DFT results

MgSnSiO₅ (Pnnm, no. 58) by r2SCAN+rVV10 => crystal density 4.08 g/cm^3, cohesive energy (E_coh) 5.60 eV atom⁻¹
GeV₄O₈ (F-43m, no. 216) by r²SCAN => volume 10.7 Å³/atom
Sr₂Sc₂O₅ (C2/m, no. 12) by r²SCAN => net magnetization 0.00 μB per atom
Ca₅Sb₃ (P6₃/mcm, no. 193), (11-22) slab by r2SCAN+rVV10 => specific surface energy 0.76 J/m²
La4Cu3MoO12 (P63/mmc) by r2SCAN+U => volume 15.0 Å³/atom; vs experimental value: La4Cu3MoO12 (Pm): volume = 14.90 Å³/atom (153 K, diffraction)
half-Heusler ScPdBi (F-43m, no. 216), (2 1 0) slab by r²SCAN => specific surface energy 1.19 J/m²
Au2SbI (P-3m1) by r2SCAN+rVV10 => crystal density 8.54 g/cm^3, energy relative to competing phases 365 meV per atom, cohesive energy (E_coh) 2.74 eV atom⁻¹, electronic density of states at the Fermi level N(E_F) 0.74 per eV per atom
LaYFe2Rh2GeSi3 (P4mm) by GGA-PBEsol => shear modulus 87 GPa, Young's modulus 217 GPa
Zn₃WO₅ (P3, no. 143) by r²SCAN => E_f -1.71 eV atom⁻¹
Fe2PdS4 (Fd-3m) by r2SCAN+rVV10 => E_f -0.41 eV atom⁻¹
BaMgP₂ (Pnma, no. 62) by r2SCAN+rVV10 => E_f -0.96 eV atom⁻¹
Ti₂WN₂ (P4/nmm, no. 129) by r²SCAN => volume 10.9 Å³/atom
YBiHfO₅ (Pbca, no. 61) by r2SCAN+rVV10 => crystal density 8.12 g/cm^3, energy relative to competing phases 5 meV per atom, cohesive energy (E_coh) 6.60 eV atom⁻¹
CsPbSn (I-42m, no. 121) by r²SCAN => net magnetization 0.00 μB per atom
SmCrO3 (Pnma) by r²SCAN (remark: 4f moments left out) => net magnetization 0.00 μB per atom
YTa₃N₆ (P6₃/m, no. 176) by r²SCAN => volume 12.8 Å³/atom
zirconium difluoride (ZrF₂) (P6₃/mmc, no. 194) by r2SCAN+rVV10 => volume 13.5 Å³/atom
Zr₃SiC₂ (P6₃/mmc, no. 194) by r²SCAN => E_f -0.92 eV atom⁻¹
Cr₃Ni₃Pd (C2/m, no. 12) by r²SCAN => largest site-resolved magnetic moment 2.84 μB, saturation magnetization 0.14 T, absolute spin polarisation at the Fermi level 1 %, energy by which FM order is favored over the best competing order -410 meV per magnetic atom
La₄Co₅Ru (P-1, no. 2) by r²SCAN => net magnetization 0.00 μB per atom
silver astatide (AgAt) (Fm-3m, no. 225) by the relaxation of a second structure type (r2SCAN+rVV10) => DFT energy gap shift ΔE_g on adopting the sphalerite (B3) structure 0.31 eV, volumetric change ΔV/V on adopting the sphalerite (B3) structure 24.7 %
YIn2N3 (R3m) by r²SCAN => volume 15.5 Å³/atom
CsCe(BO3)(CN2) (P-1) by r2SCAN+rVV10 => compression modulus 54 GPa
CaNiAu₅As₃ (P2₁/c, no. 14) by r²SCAN => volume 18.9 Å³/atom